formula, symmetry, system, theory, remark, result, observed
W5Ta2, R-3m, -, OFR2, -, DOS within ~0.2 eV of EF 0.374 states/eV per atom, -
Sr2AsCl, R-3m, +1% biaxial strain in the (0001) plane, WC, -, calculated direct band gap 1.248 eV, -
BiSrO3, R-3, -, hybrid DFT (HSE06), -, lattice parameter a 6.081 Å; cell length c 14.58 Å; volumetric mass density 7.352 g cm⁻³; ⟨dNN⟩ 2.201 Å; average distance between Bi and its 6 nearest neighbours 2.210 Å, -
titanium nickelide, Pnma, -, DFT (r2SCAN), -, average volume per atom 13.4 A^3/atom, TiNi (P21/m): volume 13.73 Å³/atom (diffraction)
InGd2, P63/mmc, -, DFT-PBEsol, -, DOS within ~0.2 eV of EF 1.076 states/eV per atom; spin polarisation near the Fermi level 38.29 %; maximum spin magnetic moment on a single atom 7.421 Bohr magnetons, -
FePt3B2, Fmm2, on the lattice of FeNi3B2, PET-OMat-S (machine-learned potential), without LO-TO splitting, ω_max(Γ) 729 cm^-1, -
Nb2PtAl3, P3m1, -, DFT-PBEsol, -, ΔHf -0.25 eV/atom, -
La3NAs2, Immm, -, hybrid DFT (HSE06), -, DOS within ~0.2 eV of EF 0.059 states/eV per atom; isotropic shear modulus μ (Hill approximation) 43.90 GPa; Hill-averaged Young's modulus 111.6 GPa; Poisson's ratio (Voigt–Reuss–Hill average) 0.271; isotropic aggregate VP 4.720 km s⁻¹; polycrystalline transverse sound velocity 2.647 km s⁻¹, -
SrBa2O3, Immm, -, DFT (LDA), doubtful, directionally averaged hole effective mass (harmonic mean) 0.952 m_0, -
TiHfSi4C6, Cm, -, DFT-PBEsol, -, directionally averaged hole effective mass (harmonic mean) 1.071 m_0, -
Sn3SSe5, P3m1, -, rVV10, -, average volume per atom 26.4 A^3/atom, -
ScGaB2N4, Cmmm, -, RPA@r2SCAN, -, ΔHf 0.34 eV/atom, -
AlGaNP, P3m1, -2.25% uniaxial strain along [11-20], hybrid DFT (HSE06), -, calculated band-gap energy 0.00 eV, -
La3Rb3S3Te2Se, Cm, -, SevenNet-0 (machine-learned potential), -, ΔHf -1.76 eV/atom, -
FeLaGe3, I4mm, -2.25% biaxial strain in the (001) plane, DFT-PBEsol, -, calculated band-gap energy 0.00 eV, -
ZnNiPdCa2, Imm2, -1.5% biaxial strain in the (001) plane, DFT (r2SCAN), -, average volume per atom 19.8 A^3/atom, -
ZnZr2Sc, I-4m2, -, DFT (r2SCAN), -, "DOS within ~0.2 eV of EF 1.117 states/eV per atom; Fermi-surface average of vF 2.563 10⁵ m/s; isotropically averaged Drude plasma energy 3.237 eV; ħω_p,ab 3.102 eV; c-axis unscreened plasma energy 3.491 eV; ρ0λ averaged over transport directions 13.71 10⁻¹⁶ Ω m²", -
ordered Sn0.125Si0.875, Pmm2, at 0.5 GPa, GFN1-xTB (tight binding), -, average volume per atom 22.8 A^3/atom, -
V3MnSe8, P-3m1, -, rVV10, -, C13 23.96 GPa; C33 44.06 GPa; C44 14.81 GPa; highest Γ-point phonon frequency of the simulation cell 273.3 cm^-1; maximum spin magnetic moment on a single atom 3.049 Bohr magnetons; Poisson's ratio (Voigt–Reuss–Hill average) 0.273, -
L12 titanium trialuminide, Pm-3m, -, DFT (r2SCAN), -, volumetric mass density 3.461 g cm⁻³; ⟨dNN⟩ 2.796 Å; lattice parameter a 3.954 Å; minimum nearest-neighbour distance for Al 2.796 Å, "a = 4.001 Å (metastable L1_2, AuCu3 type, made by mechanical alloying); TiAl3 (I4/mmm): density 3.36 g/cm³"
Al4TeSeS2Br4, P1, -, rVV10, -, average volume per atom 28.6 A^3/atom, -
rutile tin(IV) oxide, -, -1% uniaxial strain along [001], hybrid DFT (HSE06), -, calculated direct band gap 2.978 eV; elastic strain energy 1.471 meV atom⁻¹; longitudinal stress in uniaxial tension (+) or compression (−) -3.504 GPa, "unstrained SnO2 (tetragonal, P42/mnm): band gap 3.6 eV"
3C-aluminium nitride, -, -, GW (G0W0 from r2SCAN), -, calculated direct band gap 6.188 eV, "AlN (F-43m): smallest direct gap 5.93 eV (film, spectroscopic ellipsometry)"
ordered Sn0.25Ge0.75S2, P1, -, PET-MAD-S 1.6 (machine-learned potential), -, compression modulus 20 GPa, -